Calculated properties

CaMg8Cu4 (I4/mmm, tetragonal) was studied in DFT-r2SCAN, where its average volume per atom equals 18.8 A^3/atom.
Within DFT-r2SCAN, PuSb (P4/mmm, tetragonal) is found to have an average volume per atom of 27.7 A^3/atom. Experiment gives PuSb (Fm-3m) a volume of 30.15 Å³/atom (diffraction).
Within r2SCAN+rVV10, Y2PbTe (P4/mmm) is found to have an average volume per atom of 29.9 A^3/atom.
Within r2SCAN+rVV10, ordered Ge0.125Si0.875 (P-43m, cubic) is found to have an average volume per atom of 20.3 A^3/atom.
Within r2SCAN+rVV10, SmCuS2 (P21/c, monoclinic) is found to have an average volume per atom of 19.1 A^3/atom. In experiments on it, the volume is 19.29 Å³/atom (diffraction).
Within DFT-r2SCAN, LiSmMo2O8 (I-4) is found to have an average volume per atom of 12.6 A^3/atom.
Within r2SCANh, LaCO (C2/m, monoclinic) is found to have an average volume per atom of 17.2 A^3/atom.
Within r2SCAN+rVV10, NbSeSCl2 (P-1, triclinic) is found to have an average volume per atom of 23.1 A^3/atom.